| compound | space group | system | functional | remark | result | experiment |
|---|---|---|---|---|---|---|
| Ba₃SiO | Pm3̄m | - | revTPSS | - | computed VBM–CBM gap 0.00 eV | Ba3SiO (orthorhombic inverse perovskite, Pnma): band gap = 0.62 eV (ceramic, 300 K, diffuse reflectance) |
| TaCo2 | Fd-3m | at 12 GPa | WC | - | N(E) within ~0.2 eV of E_F 1.387 states/eV per atom; spin polarisation of the electronic states near the Fermi level -9.83 %; max. atomic spin moment m_s 0.222 μB | - |
| PbMgP₂ | I4̄2d | +2.4% uniaxial strain along [001], other dimensions held | HSE06 | - | conduction-band effective mass 0.10 mₑ | - |
| C₁₀H₈N₆ | P2₁ | at 1.5 GPa | HSE06+D3 | - | computed VBM–CBM gap 4.86 eV | - |
| Ga₂ZnRh₂La₃ | Ima2 | - | HSE12s | - | N(E) within ~0.4 eV of E_F 0.605 states/eV per atom | - |
| α-CF4 | C2/c | at 2 GPa | HSE06+BSE | - | binding energy of the lowest Q = 0 exciton 3.377 eV; spectral position of the lowest-energy bright exciton 9.930 eV; n_BSE(589 nm) 1.380 | - |
| Rh₆CrY | P4/mmm | on the lattice of YCrPt6 | r²SCAN | - | net spin moment 0.20 μ_B/atom | - |
| chalcopyrite copper gallium disulfide | - | - | PBEsol | doubtful | computed VBM–CBM gap 0.71 eV | band gap = 2.43 eV (chalcopyrite) |
| MoSeTe | Cm | -1.5% biaxial strain in the (100) plane | HSE06@PBE | - | computed minimum direct band gap 1.264 eV | - |
| Sr₉Te₂SeC₉ | P6̄2m | on the lattice of Ca9Te2SeC9 | PBEsol | - | computed VBM–CBM gap 0.71 eV | - |
| VNi₂AuS₄ | P4̄2m | - | PBEsol+DMFT | - | maximum PM-phase persistent d-shell moment 0.399 μB; largest instantaneous d-electron local moment 1.772 μB; mass enhancement factor 1.805 | - |
| SnGaCuSe₄ | I4̄ | - | PBEsol | - | reciprocal of the direction-averaged inverse hole effective mass 0.151 mₑ | - |
| CrAlF6 | Fm-3m | on the lattice of MoAlF6 | PBEsol | - | conduction-band effective mass 1.32 mₑ | - |
| In2Al4N3P3 | P3m1 | - | N12 | - | N(E) within ~0.4 eV of E_F 0.048 states/eV per atom | - |
| PbMoO₄ (lead(II) molybdate) | I4₁/amd | - | PBEsol | - | reciprocal of the direction-averaged inverse hole effective mass 0.589 mₑ; Voigt–Reuss–Hill shear modulus 17.87 GPa; E_Hill 49.35 GPa; second-order elastic constant C11 111.5 GPa; second-order elastic constant C12 30.95 GPa | PbMoO4 (I41/a): Young's modulus = 66 GPa; PbMoO4 (wulfenite, I41/a): shear modulus = 24.5 GPa (single crystal, 298 K, isotropic average) |
| Sn₃MoS₂Se₆ | P3m1 | - | HSE06 | - | computed VBM–CBM gap 0.00 eV | - |
| MgMoO₄ (magnesium molybdate) | I4₁/a | - | PBEsol | - | Voigt–Reuss–Hill shear modulus 20.48 GPa; E_Hill 57.64 GPa; Poisson's ratio from the Hill-averaged bulk and shear moduli 0.407; longitudinal sound speed in the polycrystalline material 5.262 km/s; speed of sound (shear waves, polycrystal) 2.080 km/s; Debye temperature (elastic) 317.7 K | - |
| Co₆TiGe₆ | P6/mmm | - | vdW-DF | - | V/N 13.9 Å3/atom | - |
| Zn₄Hg₂Cd₂SeS₇ | Pm | - | M06-SX | - | computed minimum direct band gap 1.847 eV | - |
| GaCr | Fd3̄m | - | SevenNet-0 (machine-learned potential) | - | V/N 13.6 Å3/atom | GaCr (R-3m): volume = 13.78 Å³/atom (diffraction) |
| Mo2Al3 | I4/mmm | on the lattice of Fe2Al3 | MACE-MPA-0 (machine-learned potential) | - | second-order elastic constant C11 262.0 GPa; second-order elastic constant C12 317.5 GPa; second-order elastic constant C13 311.2 GPa; second-order elastic constant C33 408.8 GPa; second-order elastic constant C44 165.4 GPa | - |
| CeVO₄ (cerium orthovanadate) | C2/c | on the lattice of CeNbO4 | HSE06 | - | net spin moment 0.17 μ_B/atom | - |
| Bi₂SnHg | I4̄2d | - | r²SCAN | - | N(E) within ~0.2 eV of E_F 0.145 states/eV per atom | - |
| SnMgO₂ | Pmn2₁ | on the lattice of CdSnO2 | HSE06@PBE | - | computed VBM–CBM gap 2.95 eV | - |
| In2Cu | P-3m1 | - | PBEsol | - | V/N 20.6 Å3/atom | - |
| Cu2Sb-type manganese aluminum germanide | - | +1% uniaxial strain along [100] | r²SCAN | - | net spin moment 0.79 μ_B/atom | unstrained MnAlGe (Cu2Sb type, P4/nmm): saturation moment per atom = 0.567 μB |
| TiHf₂Mg₂ | I4/mmm | - | PET-OMat-S (machine-learned potential) | - | V/N 21.3 Å3/atom | - |
| HfCdCu₂Se₄ | I4̄2m | -1% uniaxial strain along [001] | HSE06 | - | a-axis length 5.903 Å; unit-cell edge length c 11.34 Å; ρ_calc 6.169 g/cm³; mean distance to the closest neighbouring atom 2.494 Å; minimum first-shell distance around Se 2.463 Å; d_max from Se to its first coordination shell 2.657 Å | - |
| Ni₄ZrSb | F4̄3m | +1.2% biaxial strain in the (001) plane | PBEsol | - | N(E) within ~0.2 eV of E_F 0.640 states/eV per atom; spin polarisation of the electronic states near the Fermi level -32.50 %; max. atomic spin moment m_s 0.255 μB; E(ε) − E(0) 2.115 meV/atom; mean in-plane normal stress in the tension-positive convention 2.094 GPa | - |
| HfSiTe (hafnium silicon telluride) | P4/nmm | - | rVV10 | - | computed VBM–CBM gap 0.00 eV | - |
| Ir₆AgNi | P4/mmm | on the lattice of PtAgIr6 | r²SCAN-L | - | net spin moment 0.47 μ_B/atom | - |
| SnNb₂Te₆ | C2/m | - | rev-vdW-DF2 | - | V/N 26.7 Å3/atom | - |